Computed values

When MgMnZn2N [#123] (constrained to the MgMnNi2N lattice) is calculated with PBEsol, the density of states within about 0.2 eV of the Fermi energy is 0.498 states/eV per atom, the degree of spin polarisation around EF is -4.06 %, the maximum spin magnetic moment on a single atom is 1.582 μB, the magneto-crystalline anisotropy energy per atom (positive values indicate an easy axis) is -0.019 meV per atom, the MCA energy density (+ easy axis, − easy plane) is -0.285 MJ/m³ and the mL (most magnetic element) is 0.022 μB.

We ran DSH on CF4 phase II and found that its calculated minimum direct band gap is 17.62 eV.

We ran mBEEF on USAs [#129] and found that its net magnetic moment μ is 0.89 Bohr magnetons per atom. Experimentally, it has a saturation moment per atom of 0.39 μB (4.2 K, spontaneous moment from easy-axis magnetisation).

When MnNi2Al4 [R-3m] is calculated with PBEsol, the net magnetic moment μ is 0.26 Bohr magnetons per atom.

When MoReS3Se [#156] (at 2 GPa) is calculated with r²SCAN, the net magnetic moment μ is 0.14 Bohr magnetons per atom.

When BaAu3Cu2 [#191] (constrained to the BaPt3Cu2 lattice) is calculated with HSE06, the calculated Eg is 0.00 eV.

We ran r²SCAN on NpH3 [#164] and found that its cell volume per atom is 9.9 Å³/atom.

We ran PBEsol on MgMnRu4Ga2 [#123] (at 5 GPa) and found that its change in cell volume is -2.242 %.

When Hf9Ni11 [#87] (at 4 GPa) is calculated with HSE06, the cell volume per atom is 15.1 Å³/atom.

When In4PAsSb2 [Aem2] (at 2 GPa) is calculated with r²SCANh, the calculated Eg is 0.69 eV.

When SrMoF6 [#225] is calculated with MS-B86bl, the net magnetic moment μ is 0.25 Bohr magnetons per atom.

When Cd3HgS4 [#160] ((11-20)-plane biaxial strain: +1%) is calculated with r²SCAN, the cell volume per atom is 25.9 Å³/atom.

When Sc5CoGa4 [#123] is calculated with HSE06, the net magnetic moment μ is 0.08 Bohr magnetons per atom.

We ran HSE06 on alpha-CO [#198] (remark: doubtful: it includes the strain energy of another functional's geometry) and found that its formation energy from the elements is -0.34 eV/atom.

We ran PBEsol on Pt2PdNi3 [P2/m] and found that its net magnetic moment μ is 0.50 Bohr magnetons per atom.

We ran r²SCAN on BaHfAs2O8 [#164] and found that its bulk modulus K is 67 GPa.

When Pb3CdSSe3 [Cm] is calculated with MACE-MPA-0 (machine-learned potential), the Voigt–Reuss–Hill shear modulus is 16.42 GPa, the Young's modulus E in the Hill approximation is 43.60 GPa, the polycrystalline Poisson's ratio ν (Hill average) is 0.328, the polycrystalline longitudinal sound velocity is 2.920 km s⁻¹, the transverse sound velocity vt of the polycrystalline aggregate is 1.478 km s⁻¹ and the Debye temperature from elastic constants is 163.1 K.

When BaGd2Se3 [#12] ((100)-plane biaxial strain: +1.6%) is calculated with HSE06, the cell volume per atom is 28.2 Å³/atom.

We ran mBEEF on Pb5SSe3Te [#107] and found that its me* is 0.45 m_0.

When CsRbCdNiF6 [#216] ((111)-layered antiferromagnetic order) is calculated with HSE06, the maximum spin magnetic moment on a single atom is 1.803 μB.

When LaCuAuGa2 [#119] is calculated with PBEsol (remark: without LO-TO splitting), the highest phonon wavenumber at q = 0 (without LO–TO splitting) is 220 cm-1.

We ran PBEsol on MgPt5Al4 [#123] and found that its theoretical density is 12.61 g cm⁻³, its nearest-neighbor distance averaged over all atoms is 2.640 angstrom, its unit cell dimension a is 2.977 angstrom, its c lattice constant is 16.45 angstrom and its mean radius of the first coordination shell around the platinum site is 2.799 angstrom.

When WNb2S4Se2 [#156] is calculated with r²SCAN+D3(BJ), the formation energy from the elements is -1.04 eV/atom.

When Y2S2Te [#139] (constrained to the Bi2S2Te lattice) is calculated with WC (remark: doubtful: the gap is so narrow that the bands may be crossed or inverted), the calculated minimum direct band gap is 0.556 eV.